Computed values

Compound & Symmetry & System & Method & Remark & Result & expt. \\
\hline
Ba2SnO4 & I4/mmm & - & GGA-PBE & - & formation energy from the elements -2.3 eV atom⁻¹ & - \\
SiTa₂V₃ & P6₃/mmc & +3% biaxial strain parallel to (0001) & r2SCAN meta-GGA & - & strain perpendicular to the (0001) plane -2.680 % & - \\
ClCsO₃ & R3m & -1.5% biaxial strain parallel to (11-20) & GGA-PBE & - & minimum optical phonon frequency ω_min at the Γ point (imaginary modes negative) 58.99 cm^-1; ε∞ (isotropic average) 2.406; mean long-wavelength refractive index 1.551 & unstrained ClCsO3 (R3m): refractive index 1.508 (powder, at 589 nm, along c, grain immersion in white light) \\
N₂TaW & P-3m1 & - & PW91 & - & density of states within about 0.2 eV of the Fermi energy 0.409 states/eV per atom; avg. Fermi velocity vF 6.020 10⁵ m/s & - \\
Sr2HfGeO6 & Fm-3m & at 5 GPa & GGA-PBEsol & - & a 7.836 Å; calculated density 7.210 g/cm^3; average nearest-neighbour interatomic distance 2.075 Å; Ge-site bond length averaged over the 6 nearest neighbours 1.882 Å & - \\
zirconium ditelluride & - & 2D form, uniaxial ε = -0.5% along the shortest lattice translation & GGA-PBE & - & density of states within about 0.2 eV of the Fermi energy 0.307 states/eV per atom; strain energy per atom 0.153 meV per atom; in-plane uniaxial stress (+ tensile, − compressive) -0.170 N/m & - \\
Ge₃O₈Zr & Immm & - & r2SCAN meta-GGA & - & V/N 10 Å3/atom & - \\
Ba₂O₆SnTi & P4/mmm & ε_[001] = -1.2%, uniaxial & LDA+U & doubtful & electron band mass 0.80 m0 & - \\
Ag₂Co₃F₈ & R-3m & - & GGA-PBEsol & - & magnetic moment 0.7 Bohr magnetons per atom & - \\
La3Pb & Pm-3m & - & DFT-LDA & - & Poisson's ratio from the Hill-averaged bulk and shear moduli 0.288; longitudinal wave velocity of the polycrystalline aggregate 3.093 km s⁻¹; speed of sound (shear waves, polycrystal) 1.689 km s⁻¹; Debye temperature (elastic) 178.7 K & - \\
ordered GaSe₀.₇₅S₀.₂₅ & P3m1 & -3.6% biaxial strain parallel to (0001) & GLLB-SC & - & calculated band-gap energy 2.4 eV & - \\
PbSiSn₂ & P-4m2 & - & PW91 & - & c44 24.64 GPa; Poisson's ratio from the Hill-averaged bulk and shear moduli 0.289; longitudinal wave velocity of the polycrystalline aggregate 3.328 km s⁻¹; speed of sound (shear waves, polycrystal) 1.813 km s⁻¹; Debye temperature (elastic) 186.2 K & - \\
Al₅CoNi₂Pt₂ & C2/m & - & PET-OMat-S (machine-learned potential) & - & V/N 13 Å3/atom & - \\
Mo₂W & Fmmm & ε_[001] = -2%, uniaxial & GGA-PBEsol & - & a 3.153 Å; unit-cell parameter b 4.477 Å; length of lattice vector c 13.07 Å; calculated density 13.53 g/cm^3; average nearest-neighbour interatomic distance 2.685 Å; minimum first-shell coordination distance d_min of W 2.692 Å & - \\
V3AsO7 & R3m & - & PBE+U & - & formation energy from the elements -2.2 eV atom⁻¹ & - \\
C₂TiV & P4/mmm & - & GGA-PBEsol & doubtful: it includes the strain energy of another functional's geometry & ΔE relative to the R-3m configuration 25.03 meV per atom & - \\